wolframite TaInO₄ (space group P2/c) by LDA -> computed smallest direct gap 3.947 eV
chalcopyrite MgSiP₂, uniaxially strained by +3% along [100] by HSE06 -> computed smallest direct gap 1.877 eV; vs measured: unstrained MgSiP2 (chalcopyrite, I-42d): band gap 2.34 eV (UV-vis-NIR transmittance)
trigonal AlGa₂As₃ (space group P3m1), +2.4% equibiaxial strain in (0001) by r²SCAN -> computed smallest direct gap 0.795 eV
Na3VO4 (space group P-43m) by DSH -> computed smallest direct gap 8.264 eV
Ba2AlTaO6 (space group Fm-3m) by r²SCAN+D3(BJ)-ATM -> computed smallest direct gap 4.147 eV
LaYTa2O8 (space group P2), -2.4% biaxial strain in the (001) plane by HSE06 -> computed smallest direct gap 5.898 eV
cubic AuCs₂I (space group Fm3̄m) by ωB97X -> computed smallest direct gap 7.561 eV
ZrSnPtS6 (space group P3m1) by mTASK -> computed smallest direct gap 1.964 eV
monoclinic ordered ZnS₀.₅Se₀.₂₅Te₀.₂₅ (space group Pm), uniaxially strained by +1.6% along [100] by DD-RSH-CAM -> computed smallest direct gap 2.302 eV
AlN, uniaxially strained by +0.5% along [0001] by r²SCAN -> computed smallest direct gap 4.880 eV; vs measured: unstrained AlN (wurtzite, P63mc): band gap 6.2 eV (298 K)
monoclinic ordered Cd₀.₂₅Zn₀.₇₅Se₀.₇₅Te₀.₂₅ (space group Cm), uniaxially strained by +1.5% along [001] by r²SCAN -> computed smallest direct gap 0.784 eV
orthorhombic ordered Cd₀.₅Zn₀.₅Te (space group Pmc2₁), applied [100]–[001] shear of +1.5% by OFR2 -> computed smallest direct gap 1.163 eV
Ba2MgSe2Cl2 (space group I4/mmm), on the lattice of Ba2MgS2Cl2 by HSE06 -> computed smallest direct gap 3.297 eV
orthorhombic ordered PbSbO₂Br₀.₅Cl₀.₅ (space group Amm2) by sX-LDA -> computed smallest direct gap 2.529 eV
tetragonal GaNa₂LuS₄ (space group I4̄) by DD-RSH-CAM -> computed smallest direct gap 5.458 eV
cubic WSrBa₂O₆ (space group Fm3̄m), with the lattice vectors of Ba₂SrSeO₆ by DD-r²SCANH -> computed smallest direct gap 5.403 eV
In4GaP4As (space group I-4m2), at 0.5 GPa by HSE06 -> computed smallest direct gap 1.276 eV
InVO4 (space group Cmcm) by HSE06 -> computed smallest direct gap 4.839 eV
monoclinic InCsCl₂ (space group C2/c), with the lattice vectors of CsInBr₂ by HISS -> computed smallest direct gap 3.738 eV
orthorhombic ordered Mg₀.₅Hg₀.₂₅Zn₀.₂₅Te (space group Pmm2) by PBE0 -> computed smallest direct gap 2.455 eV
rhombohedral BSiSbN₄ (space group R3) by DD-RSH-CAM -> computed smallest direct gap 5.519 eV
rhombohedral Ga₇NAs₆ (space group R3), with the lattice vectors of Al₇NAs₆ by GW (G0W0 from r²SCAN) -> computed smallest direct gap 1.304 eV
tetragonal ordered Hf₀.₅Ti₀.₅O₂ (space group I4₁md), uniaxially strained by +1.2% along [001] by DD-PBE0+SOC -> computed smallest direct gap 4.239 eV
NaCl-type BaTe, -1.5% equibiaxial strain in (110) by HSE06@PBE -> computed smallest direct gap 2.495 eV